At the r²SCAN+D4 level, lawsonite (CaAl<sub>2</sub>Si<sub>2</sub>O<sub>7</sub>(OH)<sub>2</sub>·H<sub>2</sub>O) (Cmcm) shows a mean atomic volume of 8.8 Å^3/atom. Experimentally, CaAl2Si2O7(OH)2·H2O (Cmcm) has a volume of 8.88 Å³/atom (295 K, diffraction).
According to RPBE, neodymium aluminate perovskite (R-3c) has a mean atomic volume of 11.2 Å^3/atom. As measured, it has a volume of 10.69 Å³/atom (diffraction).
At the PBE+D3 level, K<sub>2</sub>CuGa<sub>3</sub>Se<sub>6</sub> (C2/c) shows a mean atomic volume of 25.9 Å^3/atom. When K2CuGa3Se6 (C2/c) is measured, the volume is 26.18 Å³/atom (293 K, diffraction).
At the PBE0 level, silver(I) molybdate (Fd-3m) shows a mean atomic volume of 14.7 Å^3/atom. In the lab, it shows a volume of 14.45 Å³/atom (298 K, diffraction).
At the PBE+D3 level, orthorhombic calcium chloride (Pnnm) shows a mean atomic volume of 27.3 Å^3/atom. In the lab, it shows a volume of 28.09 Å³/atom (diffraction).
At the optB88-vdW level, monazite-type cerium(III) phosphate shows a mean atomic volume of 12.7 Å^3/atom. Measurements on it find a volume of 12.48 Å³/atom (diffraction).
At the revPBE+D3 level, antimony telluroiodide (C2/m) shows a mean atomic volume of 33.2 Å^3/atom. As measured, SbTeI (C2/m) has a volume of 34.63 Å³/atom (diffraction).
At the MACE-MPA-0 (a learned potential that was trained on PBE), at its own relaxed structure and not DFT's level, bixbyite lanthana shows a mean atomic volume of 18.5 Å^3/atom. Experimentally, it has a volume of 18.62 Å³/atom (diffraction).
According to HSE06 hybrid DFT, potassium sulphate (Pnma) has a mean atomic volume of 15.9 Å^3/atom. As measured, it has a volume of 15.36 Å³/atom (200 K, diffraction).
At the HSE06 hybrid DFT level, Mn<sub>2</sub>ZnAs<sub>2</sub> (P-3m1) shows a mean atomic volume of 20.4 Å^3/atom. As measured, it has a volume of 19.13 Å³/atom (diffraction).
At the r²SCAN+D3 level, strontium tetraborate (Pmn2<sub>1</sub>) shows a mean atomic volume of 8.3 Å^3/atom. Experiment gives it a volume of 8.42 Å³/atom (diffraction).
At the LAK level, α-germanium monotelluride shows a mean atomic volume of 32.8 Å^3/atom. Experimentally, GeTe (Fm-3m) has a volume of 27.27 Å³/atom (diffraction).
According to RPBE, AlB2-type tantalum diboride (P6/mmm) has a mean atomic volume of 9.3 Å^3/atom. When it is measured, the volume is 8.81 Å³/atom (diffraction).
According to revTPSS, rock-salt SrO (Fm-3m) has a mean atomic volume of 17.3 Å^3/atom. When it is measured, the volume is 17.18 Å³/atom (diffraction).
At the HSE06 hybrid DFT level, HgIn<sub>2</sub>Te<sub>4</sub> (I-42m) shows a mean atomic volume of 36.0 Å^3/atom. As measured, HgIn2Te4 (I-4) has a volume of 33.81 Å³/atom (diffraction).
According to r²SCAN0, antifluorite magnesium plumbide has a mean atomic volume of 26.1 Å^3/atom. Experiment gives it a volume of 26.62 Å³/atom (diffraction).
At the B3LYP level, beta-NiGa shows a mean atomic volume of 12.5 Å^3/atom. Experiment gives NiGa (Pm-3m) a volume of 12.09 Å³/atom (diffraction).
According to rVV10, chalcopyrite copper aluminium diselenide has a mean atomic volume of 22.7 Å^3/atom. In the lab, CuAlSe2 (I-42d) shows a volume of 21.54 Å³/atom (diffraction).
At the rev-vdW-DF2 level, AlB2-type magnesium diboride (P6/mmm) shows a mean atomic volume of 9.6 Å^3/atom. Experimentally, it has a volume of 9.68 Å³/atom (diffraction).
According to rVV10, α-molybdenum disilicide (I4/mmm) has a mean atomic volume of 13.8 Å^3/atom. Measurements on it find a volume of 13.42 Å³/atom (diffraction).
According to vdW-DF-cx, YbFe<sub>2</sub>O<sub>4</sub> (R-3m) has a mean atomic volume of 12.2 Å^3/atom. In experiments on it, the volume is 12.33 Å³/atom (diffraction).
According to GGA-PBEsol, foordite (tin niobate) has a mean atomic volume of 12.9 Å^3/atom. In experiments on it, the volume is 12.87 Å³/atom (diffraction).
At the r²SCAN+D4 level, cesium thiocyanate (Pnma) shows a mean atomic volume of 26.2 Å^3/atom. Experimentally, it has a volume of 26.31 Å³/atom (diffraction).
At the GGA-PBEsol level, crocoite (lead chromate) shows a mean atomic volume of 14.5 Å^3/atom. Measurements on it find a volume of 14.67 Å³/atom (diffraction).